Simulation summary

## HfSnO₄ (P2/c)
mTASK results
calculated Eg^dir: 5.448 eV

## Bi₂O₂S(100) (Pnnm), d_slab = 5.7 Å
r2SCAN results
calculated Eg^dir: 1.780 eV

## ordered Hg₀.₅Zn₀.₅S, film, in (110) orientation,, thickness t ≈ 8 Å (ordered-cell indices), Se substitution at the outermost S sites
r2SCAN results
calculated Eg^dir: 1.718 eV

## BaYNO(100) (Pca2₁), d_slab = 3.6 Å
HSE06 results
calculated Eg^dir: 1.707 eV

## KBr₃ (R-3m)
PBEsol results
calculated Eg^dir: 2.378 eV

## ZrS₂(100) (P2₁/m), d_slab = 4.8 Å
r2SCAN results
calculated Eg^dir: 1.317 eV

## ordered Cd₀.₂₅Zn₀.₇₅Se₀.₅Te₀.₅(11-20) (P3m1), d_slab = 4.2 Å
HSE06 results
calculated Eg^dir: 3.421 eV

## α-CuAlBr4 (P-42c)
HSE12 results
calculated Eg^dir: 4.554 eV
observed: optical gap 4.39 eV (powder, diffuse reflectance onset)